Calculated properties

YAlC (space group Cmcm)
functional: GGA-PBEsol
remark: without LO-TO splitting
highest-frequency Γ mode without LO–TO splitting: 609 cm^-1

MgHg₃SeTe₃ (space group P3m1, No. 156)
functional: r²SCAN
remark: without LO-TO splitting
highest-frequency Γ mode without LO–TO splitting: 254 cm^-1

Fe7Ni (space group Cmmm)
functional: EAM (force field)
remark: without LO-TO splitting
highest-frequency Γ mode without LO–TO splitting: 403 cm^-1

InPTe (space group C2/m, No. 12)
functional: optB88-vdW
remark: without LO-TO splitting
highest-frequency Γ mode without LO–TO splitting: 326 cm^-1

AgScSe₂ (space group P3m1, No. 156)
functional: PET-MAD-S 1.6 (machine-learned potential)
remark: without LO-TO splitting
highest-frequency Γ mode without LO–TO splitting: 264 cm^-1

ZrNi5Ag2 (space group I4/mmm)
functional: MACE-MPA-0 (machine-learned potential)
remark: without LO-TO splitting
highest-frequency Γ mode without LO–TO splitting: 224 cm^-1

LaFeIrAsP (space group C222, No. 21)
functional: HSE
remark: without LO-TO splitting
highest-frequency Γ mode without LO–TO splitting: 438 cm^-1

MnFe2PdNi2 (space group P4mm)
functional: MACE-MPA-0 (machine-learned potential)
remark: without LO-TO splitting
highest-frequency Γ mode without LO–TO splitting: 234 cm^-1

Mn₂Fe₃Ni₂ (space group I4mm, No. 107)
functional: MEAM (force field)
remark: without LO-TO splitting
highest-frequency Γ mode without LO–TO splitting: 279 cm^-1

BaCd₂P₂ (space group P3̄m1, No. 164), +3% biaxial strain in the (11-20) plane
functional: r²SCAN
remark: without LO-TO splitting
highest-frequency Γ mode without LO–TO splitting: 245 cm^-1
observed: unstrained BaCd2P2 (P-3m1): highest zone-centre phonon = 262 cm⁻¹ (powder, Raman)

Cd₄ZnS₃Te₂ (space group Cm, No. 8)
functional: Stillinger-Weber (force field)
remark: without LO-TO splitting
highest-frequency Γ mode without LO–TO splitting: 411 cm^-1

Na₂Li₄UO₆ (space group P3̄m1, No. 164)
functional: r2SCAN+D3(BJ)-ATM
remark: without LO-TO splitting
highest-frequency Γ mode without LO–TO splitting: 760 cm^-1

Y₃Ta₂N₅O₂ (space group I4/mmm, No. 139)
functional: MACE-MPA-0 (machine-learned potential)
remark: without LO-TO splitting
highest-frequency Γ mode without LO–TO splitting: 948 cm^-1

C₂H₇ClN₄O₅ (space group P2₁/c, No. 14)
functional: HSE06+D3(BJ)
remark: without LO-TO splitting
highest-frequency Γ mode without LO–TO splitting: 3689 cm^-1

MgNi₂TaO₆ (space group R3, No. 146)
functional: CHGNet 0.3.0 (machine-learned potential)
remark: without LO-TO splitting
highest-frequency Γ mode without LO–TO splitting: 634 cm^-1

MnFe₃ (space group R3̄m, No. 166)
functional: PET-OMat-S (machine-learned potential)
remark: without LO-TO splitting
highest-frequency Γ mode without LO–TO splitting: 323 cm^-1